Zn3WN4 (I-42m, no. 121) / DFT (LDA) / formation energy: -0.48 eV/atom
PbCrSe2 (Cmcm) / DFT (r2SCAN) / formation energy: -0.55 eV/atom
La3Tl (Pm-3m, no. 221) / DFT (r2SCAN) / formation energy: -0.32 eV/atom
KInBr2 (Cmcm) / optB86b-vdW / formation energy: -1.24 eV/atom
LuAlF6 (Fm-3m) / DFT (r2SCAN) / formation energy: -4.10 eV/atom
PdIBr (P2_1, no. 4) / HSE06+D3 / formation energy: -0.35 eV/atom
Pd3Sn2S2 (R-3m, no. 166) / DFT (r2SCAN) / formation energy: -0.43 eV/atom
BaMgHg2 (P4/mmm, no. 123) / r2SCAN+rVV10 / formation energy: -0.40 eV/atom
Ga2SiO5 (P2_1/m, no. 11) / DFT (r2SCAN) / formation energy: -2.41 eV/atom
SrBeAsH (P3m1, no. 156) / DFT (r2SCAN) / formation energy: -0.86 eV/atom
K2Lu3O(PO4)3 (P6_3/m, no. 176) / DFT (r2SCAN) / formation energy: -3.07 eV/atom
VRe2 (P-3m1, no. 164) / DFT (r2SCAN) / formation energy: -0.22 eV/atom
Ba5As4 (Cmce, no. 64) / r2SCAN+rVV10 / formation energy: -1.38 eV/atom
YGa3 (Pm-3m, no. 221) / DFT (r2SCAN) / formation energy: -0.54 eV/atom
KSO2Cl (P2_1, no. 4) / DFT (r2SCAN) / formation energy: -1.54 eV/atom
Be10P2Se7 (P3m1, no. 156) / r2SCAN+rVV10 / formation energy: -0.77 eV/atom
Cs2HfCl6 (P-3m1, no. 164) / DFT (r2SCAN) / formation energy: -2.33 eV/atom
MgRhSn (F-43m) / DFT (r2SCAN) / formation energy: -0.47 eV/atom
Pd5IrTe4 (C2, no. 5) / r2SCAN+rVV10 / formation energy: -0.31 eV/atom
BaAg2 (Imma) / DFT-PBEsol / formation energy: -0.25 eV/atom
Chevrel-phase LaMo6Se8 / r2SCAN+rVV10 / formation energy: -0.89 eV/atom
Th2PON (P3m1, no. 156) / DFT (r2SCAN) / formation energy: -2.57 eV/atom
PtInGa (F-43m, no. 216) / DFT (r2SCAN) / formation energy: -0.56 eV/atom
Nb3Co2Rh4B6 (P1) / DFT (r2SCAN) / formation energy: -0.54 eV/atom
HoTiTaO6 (Pna21) / DFT (r2SCAN) / formation energy: -3.51 eV/atom
LaYRh6H2 (Fm-3m) / DFT (r2SCAN) / formation energy: -0.45 eV/atom
MgSn2F6 (P3m1, no. 156) / r2SCAN+rVV10 / formation energy: -2.89 eV/atom
SrPdH2 (P4/mmm) / DFT (r2SCAN) / formation energy: -0.58 eV/atom
wurtzite InP (P63mc) / r2SCAN+rVV10 / formation energy: -0.35 eV/atom; vs experiment: InP (F-43m): formation enthalpy = -75 kJ/mol (298 K, thermochemical tables)
ScHO (F-43m) / r2SCAN+rVV10 / formation energy: -2.43 eV/atom
Mo3Rh (Pm-3n) / DFT (r2SCAN) / formation energy: 0.01 eV/atom
Na2Li7As3 (I4/mmm) / DFT-PBEsol / formation energy: -0.62 eV/atom